[MACE-MPA-0 (machine-learned potential)] D03 GaMn₃ (space group Fm3̄m) (remark: not the ground state): bulk modulus = 131 GPa
[DFT-r2SCAN] CoMn₄V₄ (space group I4/mmm) (remark: doubtful): density of states within about 0.2 eV of the Fermi level = 0.702 states/eV per atom, spin polarisation near the Fermi level = 16.76 %, largest spin moment on one atom = 2.913 μB
[r2SCAN+D3(BJ)] ZrV₃S₃Se₅ (space group Cm): density = 4.959 g/cm³, mean distance to the nearest neighbour = 2.434 Å, lattice constant a = 24.45 Å, lattice constant b = 3.437 Å, lattice constant c = 6.044 Å, β of the conventional cell = 104.2 °
[HSE06+D3] alpha-carbon tetrafluoride, at 4 gigapascals: volume = 10.5 Å³ per atom [observed: CF4 (C2/c) at ambient pressure: volume 13.28 Å³/atom (diffraction)]
[DFT-PBEsol] InNiCoSb (space group Pmma): formation energy = -0.10 eV per atom
[DFT-HSE06] Ge₃Si₄C₃ (space group Cm), (100) in-plane biaxial strain of +1.5%: density of states within about 0.2 eV of the Fermi level = 0.069 states/eV per atom, energy relative to the unstrained cell = 4.335 meV/atom, mean in-plane stress, positive in tension = 2.983 GPa
[PET-OMAD-S (machine-learned potential)] Sc₂SbTe (space group Pmmn), with the lattice vectors of Sc₂SbSe: bulk modulus = 101 GPa
[MACE-MPA-0 (machine-learned potential)] CuYO₃ (space group Pbcm): shear modulus (Hill average) = 54.20 GPa, Young's modulus (Hill average) = 143.4 GPa, Poisson's ratio (Hill average) = 0.323, longitudinal speed of sound in a polycrystal = 6.284 km/s, transverse speed of sound in a polycrystal = 3.211 km/s, elastic Debye temperature = 459.5 K